| crystal | space group | method | remark | average volume per atom [Å³/atom] | expt. |
|---|---|---|---|---|---|
| ordered InP$_{0.5}$As$_{0.5}$ | Pm, #6 | GFN1-xTB (tight binding) | - | 27.3 | - |
| Mn3IrN | R-3m | DFT-PBE | not the ground state | 11.9 | Mn3IrN (Pm-3m): volume 11.98 Å³/atom (diffraction) |
| CoSi$_2$ | P4/mmm, #123 | DFT-PBEsol | - | 12.3 | CoSi2 (Fm-3m): volume 12.87 Å³/atom (diffraction) |
| 3R-NbSe$_2$ | R3m, #160 | DFT (LDA) | - | 20.5 | volume 21.62 Å³/atom (diffraction) |
| HfTiSe$_2$Te$_2$ | Pm, #6 | rev-vdW-DF2 | - | 25.9 | - |
| ordered Ta$_{0.5}$Nb$_{0.5}$C | P$\bar{6}$m2, #187 | DFT-PBE | - | 11.6 | - |
| Li2TiSiO5 | P4/nmm | DFT-PBEsol | - | 10.1 | - |
| ScGa2AlN4 | P-42m | DFT-PBEsol | - | 11.8 | - |
| wurtzite GaN | P63mc | PET-MAD-S 1.6+D3(BJ) (machine-learned potential) | - | 11.3 | volume 11.52 Å³/atom (diffraction) |
| Ga$_2$SiTe | P3m1, #156 | PET-MAD-S 1.6 (machine-learned potential) | - | 25.7 | - |
| FeRu | C2/m | DFT-PBEsol | - | 11.7 | - |
| FeNiB$_2$ | Pmn2$_1$, #31 | DFT-PBEsol | - | 7.7 | - |
| luzonite Al$_{0.25}$Ga$_{0.75}$As | - | PET-OMat-S+D3(BJ) (machine-learned potential) | - | 22.9 | - |
| In2GaSb3 | Imm2 | DFT-PBEsol | - | 32.5 | - |
| rock-salt RbF | - | PET-MAD-S 1.6 (machine-learned potential) | - | 22.2 | volume 22.43 Å³/atom (diffraction) |
| YTiGe | P4/nmm, #129 | DFT-PBEsol | - | 20.3 | volume 20.85 Å³/atom (diffraction) |
| WMoReS$_6$ | Cm, #8 | r²SCAN+D3(BJ) | - | 17.9 | - |
| hcp Y | P63/mmc | vdW-DF-C09 | - | 31.0 | volume 33.01 Å³/atom (diffraction) |
| wurtzite AlN | P63mc | DFT (LDA) | - | 10.3 | volume 10.43 Å³/atom (diffraction) |
| MgCdInGa$_3$O$_8$ | R3m, #160 | PW91 | - | 12.2 | - |
| VMoAs$_2$ | P$\bar{3}$m1, #164 | DFT-PBE | - | 15.8 | - |
| ordered Ge$_{0.5}$Si$_{0.5}$O$_2$ | P2$_1$/c, #14 | DFT-PBEsol | - | 8.6 | - |
| NiCuSb2 | P-3m1 | AM05 | - | 18.1 | volume 18.26 Å³/atom (diffraction) |
| HfZrSn$_2$O$_8$ | I$\bar{4}$, #82 | DFT-PBE | - | 11.7 | - |
| cubic perovskite KZnF$_3$ | - | SevenNet-l3i5 (machine-learned potential) | - | 14.1 | volume 13.29 Å³/atom (diffraction) |
| GeLu$_2$TiO$_6$ | R3, #146 | DFT (LDA) | - | 12.3 | - |
| In$_3$PSb$_2$ | Imm2, #44 | SevenNet-0 (machine-learned potential) | - | 33.0 | - |
| Cs$_6$OCl$_4$ | R$\bar{3}$c, #167 | DFT-r2SCAN | - | 39.1 | volume 38.18 Å³/atom (diffraction) |
| Y$_2$AlSc$_4$N$_7$ | C2/m, #12 | PET-OMAD-S (machine-learned potential) | - | 11.7 | - |
| Ni2B | I4/mcm | DFT-PBE | - | 8.8 | volume 8.82 Å³/atom (diffraction) |
| In$_3$AlGaAs$_5$ | Cm, #8 | DFT-PBEsol | - | 25.9 | - |
| Sc$_2$GaAlO$_6$ | R3, #146 | PW91 | - | 10.5 | - |